First-principles data

[GGA-PBEsol] RuIr (P-3m1): formation energy = 0.0 eV per atom
[GGA-PBEsol] C40 vanadium disilicide (P6422): formation energy = -0.6 eV per atom; vs observed: formation enthalpy -125.6 kJ/mol (hexagonal)
[DFT-LDA] rutile HfO2 (P42/mnm) (remark: doubtful: it includes the strain energy of another functional's geometry): formation energy = -3.9 eV per atom; vs observed: HfO2 (monoclinic, P21/c): formation enthalpy -1144.7 kJ/mol, or -3.9547 eV/atom (298 K)
[DFT-LDA] VZrTi2N4 (C2/m) (remark: doubtful: it includes the strain energy of another functional's geometry): formation energy = -2.1 eV per atom
[revPBE+D3] BiSb3S6 (R3m): formation energy = -0.4 eV per atom
[r2SCAN meta-GGA] Ni4GeSi (Pmmn) (remark: doubtful: it includes the strain energy of another functional's geometry): formation energy = -0.4 eV per atom
[r2SCAN meta-GGA] BaSrRu2O6 (Fm-3m) (remark: doubtful: it includes the strain energy of another functional's geometry): formation energy = -2.0 eV per atom
[GGA-PBEsol] AlB2-type vanadium diboride: formation energy = -0.8 eV per atom; vs observed: formation enthalpy -212 kJ/mol (at 298 K, by solute-solvent drop calorimetry)